Computed values

RuPS in No. 14 was studied in r²SCAN, where its incompressibility equals 173 GPa.

Within r²SCAN+U+rVV10, trirutile Ta2VO6 is found to have an incompressibility of 212 GPa.

Ba3Rh4Sn4 in No. 217 was studied in r²SCAN, where its incompressibility equals 76 GPa.

Sr3MgGe2O8 in C2/c was studied in r²SCAN, where its incompressibility equals 97 GPa.

ordered W0.25Mo0.75 in No. 225 was studied in DFT-LDA, where its incompressibility equals 304 GPa.

VCr in Pm-3m was studied in GGA-PBEsol, where its incompressibility equals 239 GPa.

In experiments on FeSi (B20, P213), the bulk modulus is 160 GPa (powder, neutron diffraction). Within r²SCAN, naquite (FeSi) (spin polarisation off) is found to have an incompressibility of 244 GPa.

Within r²SCAN+rVV10, Li2GeVO5 in No. 129 is found to have an incompressibility of 108 GPa.

Within r²SCAN, Eu4In2N in I41/amd is found to have an incompressibility of 43 GPa.

Pb8Sn7WTe16 in No. 8 was studied in r²SCAN+rVV10, where its incompressibility equals 37 GPa.

Within r²SCAN, Ta2Nb2Ru in No. 139 is found to have an incompressibility of 219 GPa.

NbV2C2 in No. 166 was studied in r²SCAN, where its incompressibility equals 243 GPa.

Within r²SCAN, CsSbSe2 in P21/c is found to have an incompressibility of 16 GPa.

Sc3TlN in No. 221 was studied in r²SCAN+rVV10, where its incompressibility equals 118 GPa.

Zr2TaRu5B2 in P4/mbm was studied in r²SCAN, where its incompressibility equals 264 GPa.

Within r²SCAN, Ca2AgGe2 in No. 12 is found to have an incompressibility of 57 GPa.

TiV3 in Fm-3m was studied in r²SCAN, where its incompressibility equals 100 GPa.

Zr4N3 in No. 12 was studied in r²SCAN, where its incompressibility equals 210 GPa.

Ca2PbO4 in No. 55 was studied in r²SCAN+rVV10, where its incompressibility equals 122 GPa.

MgFeV(P2O7)2 in No. 1 was studied in r²SCAN+U, where its incompressibility equals 69 GPa.

Within r²SCAN+U, V2Mo2O11 in C2/c is found to have an incompressibility of 12 GPa.

Within GGA-PBEsol, Ti4BeN2 in No. 63 is found to have an incompressibility of 197 GPa.

Within r²SCAN, Fe2HfAl in No. 225 is found to have an incompressibility of 122 GPa.

Within r²SCAN, TaW3 in No. 71 is found to have an incompressibility of 290 GPa.